Simulation summary

Compound  Symmetry  System  Method  Remark  Result  observed
Sb₂Te₅  C2/m, no. 12  -  HSE06+SOC  -  undoped conductivity over relaxation time (third, 300 K) 3.8e-05 ×10¹⁸ per Ω m s; undoped conductivity over relaxation time (third, 600 K) 0.011 ×10¹⁸ per Ω m s; undoped conductivity over relaxation time (third, 900 K) 0.092 ×10¹⁸ per Ω m s  -
NiCO4  P21  -  r²SCAN+U and HSE06  -  largest longitudinal e 0.10 C/m²; largest longitudinal d 1.1 pC/N; largest shear d 2.5 pC/N; size of hydrostatic d 1.2 pC/N; largest longitudinal g 22.9 mV m/N; largest thickness coupling k2 0.2 %  -
barium zinc oxide (Ba₂ZnO₃)  C2/c, no. 15  hole transport  r²SCAN+SOC  -  highest power factor over relaxation time (300 K) 14 ×10¹⁰ W/(m K² s); highest power factor over relaxation time (600 K) 19 ×10¹⁰ W/(m K² s); highest power factor over relaxation time (900 K) 20 ×10¹⁰ W/(m K² s)  -
magnesium cadmium telluride (MgCdTe₂)  I4̄2d, no. 122  -  HSE06  -  electronic permittivity 5.87; refractive index 2.42; birefringence 0.003; reflectance below the gap 0.173; electronic polarisability 20.1 Å³ per formula unit  -
Sr2Bi2O5  P21/m  electrons  HSE06+SOC  -  Seebeck coefficient at 600 K (doping 1e+18 per cm³) -675 μV/K; Seebeck coefficient at 600 K (doping 1e+19 per cm³) -477 μV/K; Seebeck coefficient at 600 K (doping 1e+20 per cm³) -281 μV/K; Seebeck coefficient at 600 K (doping 1e+21 per cm³) -101 μV/K  -
Ga2AlAsTe3  Cm  -  r²SCAN+SOC  The undoped crystal's own electrons and holes change the coefficient by 10 μV/K or more up to 10¹⁹ per cm³ at 600 K and up to 10¹⁹ at 900 K, and the second set's often at heavier doping and lower temperature too. Those values, of which some even have their sign reversed, hang on the gap, and on giving electrons and holes the same relaxation time. r2SCAN usually makes a gap too narrow. HSE06 gives these bands a gap of 0.75 eV  undoped Seebeck coefficient (best conducting, 300 K) 241 μV/K; undoped Seebeck coefficient (best conducting, 600 K) 113 μV/K; undoped Seebeck coefficient (best conducting, 900 K) 69 μV/K; undoped Seebeck coefficient (second, 300 K) -579 μV/K; undoped Seebeck coefficient (second, 600 K) -398 μV/K; undoped Seebeck coefficient (second, 900 K) -334 μV/K  -
ZrFe4Al8  I4/mmm  -  r²SCAN  -  mean phonon frequency (Zr) 145 cm-1; mean phonon frequency (Fe) 230 cm-1; mean phonon frequency (Al) 288 cm-1  -
La3Ga5SiO14  P3  electrons  HSE06+SOC  -  highest power factor over relaxation time (with a coefficient of at least 100 microvolt per K, 600 K) 7.1 ×10¹⁰ W/(m K² s); highest power factor over relaxation time (with a coefficient of at least 100 microvolt per K, 900 K) 14 ×10¹⁰ W/(m K² s)  -
CrB-type HfNi  -  -  r²SCAN  -  highest phonon frequency 241 cm-1; mean phonon frequency 145 cm-1; Debye temperature of the mean phonon frequency 279 K; widest phonon gap 7 cm-1; zero point energy 27.0 meV/atom; isochoric specific heat at 298 K 0.201 J/(g K)  -
γ′-vanadia  -  -  r²SCAN  -  volume 14 Å³ per atom  V2O5 (Pmmn): volume = 12.80 Å³/atom (292 K, diffraction)
strontium calcium vanadium fluoride (SrCaVF₆)  P3̄1c, no. 163  -  r²SCAN+U  -  rms displacement along one axis at 298 K (Sr) 0.102 Å; rms displacement along one axis at 298 K (Ca) 0.110 Å; rms displacement along one axis at 298 K (V) 0.097 Å; rms displacement along one axis at 298 K (F) 0.136 Å  -
manganese indium chromium sulfide (MnInCr₄S₈)  F4̄3m, no. 216  -  r²SCAN  -  magnetic moment 0.6 μB per atom  -
ordered Hg₀.₅Cd₀.₅S  R3m, no. 160  mobile electrons  r²SCAN+SOC  The undoped crystal's own electrons and holes change the coefficient by 10 μV/K or more up to 10¹⁸ per cm³ at 900 K, and the second set's often at heavier doping and lower temperature too. Those values hang on the gap, and on giving electrons and holes the same relaxation time. r2SCAN usually makes a gap too narrow. HSE06 gives these bands a gap of 1.11 eV  highest power factor over relaxation time (300 K) 1.0 ×10¹⁰ W/(m K² s); highest power factor over relaxation time (600 K) 2.8 ×10¹⁰ W/(m K² s); highest power factor over relaxation time (900 K) 5.3 ×10¹⁰ W/(m K² s)  -
gallium selenide (Ga₂Se₅)  C2/m, no. 12  -  r²SCAN+SOC  -  undoped conductivity over relaxation time (900 K) 0.0017 ×10¹⁸ per Ω m s  -
Sr₂ZnSbN  P2₁/m, no. 11  mobile electrons  HSE06+SOC  -  highest power factor over relaxation time (300 K) 15 ×10¹⁰ W/(m K² s); highest power factor over relaxation time (600 K) 31 ×10¹⁰ W/(m K² s); highest power factor over relaxation time (900 K) 43 ×10¹⁰ W/(m K² s)  -
SmRh3C  Pm-3m  electrons  r²SCAN+SOC  The undoped crystal's own electrons and holes change the coefficient by 10 μV/K or more up to 10²¹ per cm³ at 300 K, up to 10²¹ at 600 K and up to 10²¹ at 900 K, and the second set's often at heavier doping and lower temperature too. Those values hang on the overlap, and on giving electrons and holes the same relaxation time. r2SCAN can close a real gap. In the DFT code and without spin-orbit coupling, HSE06 gives these bands no gap  Seebeck coefficient at 300 K (doping 1e+18 per cm³) -8 μV/K; Seebeck coefficient at 300 K (doping 1e+19 per cm³) -8 μV/K; Seebeck coefficient at 300 K (doping 1e+20 per cm³) -8 μV/K; Seebeck coefficient at 300 K (doping 1e+21 per cm³) -8 μV/K  -
scandium orthotantalate  P2₁/c, no. 14  -  r²SCAN  -  volume 12 Å³ per atom  -
KSi₂N₃  Cmc2₁, no. 36  -  r²SCAN  -  rms displacement along one axis at 0 K (K) 0.047 Å; rms displacement along one axis at 0 K (Si) 0.038 Å; rms displacement along one axis at 0 K (N) 0.050 Å  -
Cu₂MgSiSe₂S₂  C2, no. 5  for T = 600 K  r²SCAN  -  lattice thermal conductivity 2.1 W/(m K); isotopically pure lattice thermal conductivity 2.1 W/(m K); lattice thermal conductivity in 100 nm grains 1.3 W/(m K); lattice thermal diffusivity 1.0 mm²/s; isochoric heat capacity 1.99 MJ/(m³ K); heat capacity weighted anharmonic linewidth percent of frequency 7.0  -
Ca₂BiO₂(AsO₄)  Cmc2₁, no. 36  -  r²SCAN  without LO-TO splitting  highest zone-center phonon 827 cm⁻¹  -
Bi₃O₃S  R3̄, no. 148  mobile electrons  HSE06+SOC  -  Seebeck coefficient at 600 K (doping 1e+18 per cm³) -1 μV/K; Seebeck coefficient at 600 K (doping 1e+19 per cm³) -2 μV/K; Seebeck coefficient at 600 K (doping 1e+20 per cm³) -4 μV/K; Seebeck coefficient at 600 K (doping 1e+21 per cm³) -18 μV/K  -
silver copper indium sulfide (AgCuIn₂S₄)  I4̄, no. 82  -  r²SCAN  -  largest longitudinal e 0.32 C/m²; largest longitudinal d 5.7 pC/N; largest shear d 10.0 pC/N; size of hydrostatic d 0.0 pC/N; largest longitudinal g 55.5 mV m/N; largest thickness coupling k2 1.0 %  -
trihafnium tetranitride  C2/m, no. 12  -  r²SCAN  -  rms displacement along one axis at 298 K (Hf) 0.056 Å; rms displacement along one axis at 298 K (N) 0.062 Å  -
barium ruthenium oxide (BaRu₃O₁₂)  R3c, no. 161  -  r²SCAN  -  nearest neighbours (Ru–O) 1.68 Å; nearest neighbours (Ba–O) 2.70 Å  -